Computed values

tetragonal ordered Mg₀.₅Zn₀.₅O [P4̄m2] was studied in LDA, where its bulk modulus equals 145 GPa.

Within WC, tetragonal Al₂Au₄TiSc [P4/mmm] is found to have a density of states within about 0.2 eV of the Fermi level of 0.350 states/eV per atom.

trigonal ZnHgMgSe₃ [P3m1] was studied in r²SCAN+D4, where its hole mass (harmonic mean over directions) equals 0.255 m_e.

trigonal SeAsPO₆F₂ [P3] was studied in LAK, where its calculated band gap equals 3.39 eV.

Within LAK, hexagonal AgCaSb [P6₃mc] (remark: doubtful: it includes the strain energy of another functional's geometry) is found to have a formation energy of -0.66 eV per atom.

Within LDA, cubic AlAg₇ [Fm3̄m] is found to have a density of states within about 0.2 eV of the Fermi level of 0.232 states/eV per atom.

monoclinic GaNbTaB [Cm] was studied in PET-OMat-S (machine-learned potential), where its bulk modulus equals 159 GPa.

monoclinic ZrNa₂RbKTe₄ [P2] was studied in AM05 (remark: doubtful: it includes the strain energy of another functional's geometry), where its formation energy equals -0.90 eV per atom.

Within PBEsol, trigonal ZnSiN₂ (zinc silicon nitride) [P3m1] (+1.5% [112̄0] uniaxial strain) is found to have a lowest optical phonon at the zone centre (negative if imaginary) of 161.5 cm⁻¹.

As measured, unstrained Li3TaO4 (C2/c) has a volume of 9.39 Å³/atom (diffraction). Within MACE-MPA-0 (machine-learned potential), monoclinic Li₃TaO₄ (lithium orthotantalate) [C2/m] (ε_biax = -1% in the (001) plane) is found to have a volume of 9.6 Å³ per atom.

Within WC, rhombohedral CdPd₂La [R3̄m] is found to have a density of states within about 0.2 eV of the Fermi level of 0.529 states/eV per atom and a mean Fermi velocity of 4.942 10⁵ m/s.

trigonal SnTi₄S₅Se₅ [P3m1] was studied in r²SCAN+rVV10, where its lowest optical phonon at the zone centre (negative if imaginary) equals 15.42 cm⁻¹.